Computed values

compound, space group, case, functional, remark, result, experiment
Ir5Rh2Co7, P3m1, "Pt_Co (site 6 of 7), 4.76% Pt-doped", r²SCAN, -, lattice constant a 2.667 Å; cell length c 29.31 Å; average of the 12 shortest interatomic distances from the doping site 2.633 Å; atomic volume change ΔΩ/Ω0 0.822 %, -
Zr2Ni2GaSb, I-42d, -, HSE, -, lattice constant a 5.984 Å; cell length c 11.96 Å; mass density 7.622 g/cm^3; mean nearest-neighbor separation 2.560 Å; average distance between Zr and its 10 nearest neighbours 2.832 Å, -
Sc4GeAs2Se, P2/m, "Ti_Sc (next to 3 As, 1 Ge and 2 Se), 6.25% Ti-doped", r²SCAN, -, lattice constant a 6.680 Å; lattice parameter b 3.856 Å; cell length c 6.709 Å; average of the 6 shortest interatomic distances from the doping site 2.673 Å; atomic volume change ΔΩ/Ω0 -1.059 %, -
LuVO3 perovskite, -, -, r²SCAN, -, lattice constant a 5.625 Å; lattice parameter b 7.469 Å; cell length c 5.181 Å; mass density 8.357 g/cm^3; mean nearest-neighbor separation 2.017 Å; shortest interatomic distance 1.971 Å, "a = 5.561 Å (quoted experimental value, on the paper's own axes)"
Nb5Ni4P4, P-1, "Sb_P, substitution level 1/8", r²SCAN, -, lattice constant a 3.561 Å; lattice parameter b 7.322 Å; cell length c 7.302 Å; average of the 3 shortest interatomic distances from the doping site 2.403 Å; atomic volume change ΔΩ/Ω0 3.426 %, -
BaGe7P12, R-3, "Pb_P (site 1 of 2), substitution level 1/24", r²SCAN, -, lattice constant a 12.86 Å; cell length c 9.365 Å; average of the 3 shortest interatomic distances from the doping site 2.706 Å; atomic volume change ΔΩ/Ω0 1.937 %, -
δ-FeAl3Si2, Pbcn, "Ge_Si, substitution level 1/8", r²SCAN, -, lattice constant a 6.049 Å; lattice parameter b 6.045 Å; cell length c 9.419 Å; average of the 9 shortest interatomic distances from the doping site 2.650 Å; atomic volume change ΔΩ/Ω0 0.921 %, -
Mg12PdIn3, P4/mmm, -, r²SCAN, -, lattice constant a 4.397 Å; cell length c 17.43 Å, -
ZrGe2Si3N8, Imm2, -, r²SCAN, -, lattice constant a 5.744 Å; lattice parameter b 5.823 Å; cell length c 8.182 Å, -
BaCoSO, P21/m, "As substituting for S, 1 in 8", HSE, -, lattice constant a 4.009 Å; lattice parameter b 6.101 Å; cell length c 6.728 Å; average of the 2 shortest interatomic distances from the doping site 2.422 Å; atomic volume change ΔΩ/Ω0 0.803 %, -
triclinic NbS3, -, -, r2SCAN+D3(BJ), -, lattice constant a 4.983 Å; lattice parameter b 6.745 Å; cell length c 9.145 Å, "a = 4.963, b = 6.73, c = 9.144 Å (single crystal, single-crystal X-ray diffraction, on the paper's own axes)"
Zr3Te2, I4/mmm, "Br_Te, substitution level 1/10", r2SCAN+D3(BJ), -, lattice constant a 3.733 Å; cell length c 18.08 Å; average of the 5 shortest interatomic distances from the doping site 2.866 Å; atomic volume change ΔΩ/Ω0 -0.723 %, -
kyanite (Al2SiO5), -, "Cu_Si (site 2 of 2), substitution level 1/8", HSE, -, lattice constant a 5.580 Å; lattice parameter b 7.153 Å; cell length c 7.877 Å; average of the 4 shortest interatomic distances from the doping site 1.796 Å; atomic volume change ΔΩ/Ω0 0.957 %, -
WSe6ICl6, P-1, -, r2SCAN+D3(BJ), -, lattice constant a 6.676 Å; lattice parameter b 7.411 Å; cell length c 7.999 Å, -
ZrTi2MoGe2, P4mm, -, r²SCAN, -, lattice constant a 3.677 Å; cell length c 7.384 Å; mass density 7.121 g/cm^3; mean nearest-neighbor separation 2.659 Å; average distance between Mo and its 5 nearest neighbours 2.718 Å, -
Ni2InSn2, -, "(100) thin film, ~9 Å thick ({100} of the parent tetragonal lattice)", GGA-PBEsol, -, lattice constant a 4.436 Å; lattice parameter b 9.156 Å; mean nearest-neighbor separation 2.590 Å; thickness d from the bottommost to the topmost atom 6.967 Å, -
orthorhombic CoSe2, Pnnm, -, r²SCAN, -, lattice constant a 4.883 Å; lattice parameter b 5.792 Å; cell length c 3.605 Å; mass density 7.063 g/cm^3; mean nearest-neighbor separation 2.386 Å; shortest interatomic distance 2.386 Å, density 7.23 g/cm³ (hastite (marcasite type))
KBC4N4, I41/a, -, r²SCAN, -, lattice constant a 6.993 Å; cell length c 14.19 Å, "a = 6.976, c = 14.21 Å (tetragonal)"
TiCuSb, I4/mmm, -, r²SCAN, -, lattice constant a 3.918 Å; cell length c 13.48 Å, -
6H-ZnS, P63mc, "Pd substituting for Zn (site 3 of 3), 1 in 18", r²SCAN, -, lattice constant a 3.820 Å; cell length c 18.64 Å; average of the 4 shortest interatomic distances from the doping site 2.389 Å; atomic volume change ΔΩ/Ω0 0.343 %, -
Mg2Sc2Ir4B, I4/mmm, "C_B, substitution level 1/4", r²SCAN, -, lattice constant a 6.004 Å; cell length c 7.553 Å; average of the 6 shortest interatomic distances from the doping site 2.091 Å; atomic volume change ΔΩ/Ω0 -0.249 %, -
orthorhombic PtSi, Pnma, "Re substituting for Pt, 1 in 16", r²SCAN, "doubtful: the k-mesh, or the interpolation on it, may be too coarse", lattice constant a 5.577 Å; lattice parameter b 3.583 Å; cell length c 6.009 Å, -
Ba2VS4, P21/m, "Nb substituting for V, 1 in 4", r²SCAN, -, lattice constant a 6.935 Å; lattice parameter b 6.761 Å; cell length c 8.950 Å; average of the 4 shortest interatomic distances from the doping site 2.271 Å; atomic volume change ΔΩ/Ω0 2.001 %, -
YRuSi, P4/nmm, -, r²SCAN, -, lattice constant a 4.205 Å; cell length c 6.506 Å, -
Cr7Se8, C2/m, "Te_Se (site 1 of 3), substitution level 1/16", GGA-PBEsol, -, lattice constant a 11.65 Å; lattice parameter b 7.408 Å; cell length c 8.357 Å; average of the 6 shortest interatomic distances from the doping site 2.756 Å; atomic volume change ΔΩ/Ω0 0.686 %, -
Au4Zn3In, Pmma, "Pb_In, substitution level 1/4", GGA-PBEsol, "doubtful: the k-mesh, or the interpolation on it, may be too coarse", lattice constant a 8.746 Å; lattice parameter b 6.794 Å; cell length c 4.505 Å, -
cubic perovskite BaZrO3, -, "Pd_Zr, substitution level 1/8", HSE, -, lattice constant a 4.166 Å; average of the 6 shortest interatomic distances from the doping site 2.034 Å; atomic volume change ΔΩ/Ω0 -1.875 %, -
A15 V3Pd, -, "Ga_Pd, 12.5% Ga-doped", r²SCAN, -, lattice constant a 4.776 Å; average of the 12 shortest interatomic distances from the doping site 2.629 Å; atomic volume change ΔΩ/Ω0 -0.343 %, -
A15 Cr3Ir, -, "Mg_Ir, 25% Mg-doped", r²SCAN, -, lattice constant a 4.629 Å; atomic volume change ΔΩ/Ω0 1.134 %, -
ThCr2Si2-type BaRh2As2, -, "Ru_Rh, 25% Ru-doped", r²SCAN, -, lattice constant a 4.078 Å; cell length c 12.91 Å; average of the 4 shortest interatomic distances from the doping site 2.407 Å; atomic volume change ΔΩ/Ω0 0.274 %, -
BaScSi, P4/nmm, "Sb substituting for Si, 1 in 8", r²SCAN, -, lattice constant a 4.867 Å; cell length c 7.527 Å; average of the 4 shortest interatomic distances from the doping site 2.953 Å; atomic volume change ΔΩ/Ω0 1.793 %, -
Pt3Cu8, C2/m, "Al_Pt (next to 11 Cu and 1 Pt), substitution level 1/9", r²SCAN, -, lattice constant a 8.220 Å; lattice parameter b 3.696 Å; cell length c 9.443 Å; average of the 12 shortest interatomic distances from the doping site 2.588 Å; atomic volume change ΔΩ/Ω0 -0.428 %, -